[PBEsol on HSE06 bands + spin-orbit coupling] LiSSeY (#160): direction-averaged μe at room temperature = 51.49 cm2/V·s, μe,ab (300 K) = 54.04 cm2/V·s, electron mobility μe in the c direction at room temperature = 46.40 cm2/V·s
[N12-SX] AgBSe2 (#9), under an applied pressure of 8 GPa: computed Eg^dir = 0.839 eV
[r²SCAN] Cu6ScZr (#123): volume = 14.6 Å³ per atom
[PBEsol+SOC] DyRuSi3 (I4mm): net spin moment = 0.93 Bohr magnetons per atom
[r²SCAN] Al3C2GaO2 (#42), uniaxially strained by +0.8% along [010]: static k value = 12.3
[PBEsol] B2 CoTi (#221), ε_biax = +2% in the (110) plane: lowest optical phonon frequency at Γ (imaginary shown as negative) = 217.4 cm-1
[PBEsol] SiO2 (Cc), +0.8% biaxial strain in the (010) plane: E_strain = 0.436 meV atom⁻¹, avg. in-plane stress (+ = tension) = 0.568 GPa
[r²SCAN] VW2CN2 (C2), at 5 GPa: unit-cell parameter a = 6.218 Å, length of lattice vector b = 4.905 Å, cell length c = 3.951 Å, mass per unit volume = 13.22 g/cm3, mean nearest-neighbour distance = 2.125 Å, minimum first-shell coordination distance d_min of C = 2.129 Å
[HSE06] AuGeSc (#216), keeping the ScAuSn lattice: computed Eg^dir = 0.368 eV
[PBEsol] ordered Zn0.5Hg0.5Se (#8): Debye temperature from elastic constants = 193.4 K
[PBEsol] thortveitite (scandium disilicate) (#12), ε_biax = +3% in the (100) plane: volume = 11.8 Å³ per atom [experiment: unstrained Sc2Si2O7 (C2/m): volume = 11.47 Å³/atom (diffraction)]
[PET-OMat-S (machine-learned potential)] Al3Ru4Ta (#123): shear modulus (VRH average) = 107.8 GPa, isotropic Young's modulus in the Voigt–Reuss–Hill (VRH) scheme = 277.2 GPa, stiffness matrix element C11 = 358.3 GPa, stiffness matrix element C12 = 138.7 GPa, stiffness matrix element C13 = 146.4 GPa, stiffness matrix element C33 = 366.7 GPa
[HSE12s] LaPt3Al2 (P6/mmm), +2.25% shear strain between [0001] and [11-20]: N(E) within ~0.2 eV of EF = 0.304 states/eV per atom, E_strain = 2.160 meV atom⁻¹, τ = 1.696 GPa
[r2SCAN+D3(BJ)] WSeTe (Pm): mass per unit volume = 9.204 g/cm3, mean nearest-neighbour distance = 2.592 Å, unit-cell parameter a = 5.895 Å, length of lattice vector b = 3.413 Å, cell length c = 7.201 Å, β (conventional cell) = 103.5 °
[HSE06] Ir3LaPt2 (#191): lowest optical phonon frequency at Γ (imaginary shown as negative) = 46.72 cm-1
[rigid-ion Morse (force field)] BaSr2SiO5 (Fmmm) (remark: doubtful: the cell and its end members may not have kept one structure): energy of mixing ΔE_mix (reference states: Ba3SiO5 and Sr3SiO5, both in space group I4/mcm) = 35.56 meV atom⁻¹
[r2SCAN+D3(BJ)] calcium zirconate (CaZrO3) (#148): static k value = 13.9 [experiment: CaZrO3 (Pnma): static permittivity = 28 (ceramic, 293 K, at 5 GHz)]
[HSE06] NbPt (Pmma), +3.6% shear strain between [010] and [001]: N(E) within ~0.2 eV of EF = 0.634 states/eV per atom, average vF = 4.863 10⁵ m/s, E_strain = 4.338 meV atom⁻¹, τ = 2.288 GPa
[optB86b-vdW] Sn2TiSe4Te2 (C2/m): N(E) within ~0.2 eV of EF = 0.377 states/eV per atom
[r²SCAN] A-type lanthana: unit-cell parameter a = 3.935 Å, cell length c = 6.126 Å, mass per unit volume = 6.585 g/cm3, mean nearest-neighbour distance = 2.438 Å, minimum first-shell coordination distance d_min of La = 2.366 Å, longest La–neighbour distance in the first coordination sphere = 2.727 Å [experiment: a = 3.937, c = 6.13 Å (hexagonal), density = 6.58 g/cm³]
[r²SCAN] SrHfP2O8 (P-3): computed band-gap energy = 4.91 eV
[HSE06] Ni2Ga (I4/mcm), at 8 GPa: lowest optical phonon frequency at Γ (imaginary shown as negative) = -30.79 cm-1
[PBEsol+DMFT] Hf2MoVN2 (Pm): highest long-lived on-site d-electron moment in the paramagnetic (PM) phase = 0.307 μB, largest instantaneous d-shell moment m_inst = 1.836 μB, QP mass enhancement = 1.225
[r²SCAN] B2C2Mg (#58), +1.8% [010]/[001] shear strain: mean nearest-neighbour distance = 1.717 Å, minimum first-shell coordination distance d_min of C = 1.570 Å, longest C–neighbour distance in the first coordination sphere = 1.591 Å
[mTASK] HfO8Sn3 (#71): computed Eg^dir = 3.567 eV
[PBEsol] BNTi2 (#63) (remark: without LO-TO splitting): highest phonon wavenumber at q = 0 (without LO–TO splitting) = 843 cm-1
[PBEsol] GeNb2Si3W2 (#6): N(E) within ~0.2 eV of EF = 0.479 states/eV per atom, shear modulus (VRH average) = 56.27 GPa, isotropic Young's modulus in the Voigt–Reuss–Hill (VRH) scheme = 153.9 GPa, Poisson's ratio from the Hill-averaged bulk and shear moduli = 0.367, longitudinal sound speed in the polycrystalline material = 5.293 km s⁻¹, transverse elastic wave velocity in the polycrystal = 2.424 km s⁻¹
[HSE06] CuHfScZn (#99): N(E) within ~0.2 eV of EF = 0.533 states/eV per atom
[SCAN+rVV10] SrHfN2 (P4/nmm), on the lattice of SrTiN2: computed band-gap energy = 1.60 eV
[r2SCAN+D3(BJ)] Cd2RuTa3 (#123): volume = 17.6 Å³ per atom
[PET-OMat-S+D3(BJ) (machine-learned potential)] Ga2In2S2SeTe (#8): volume = 27.1 Å³ per atom
[HSE06] As2CaCd2 (#164): computed band-gap energy = 1.11 eV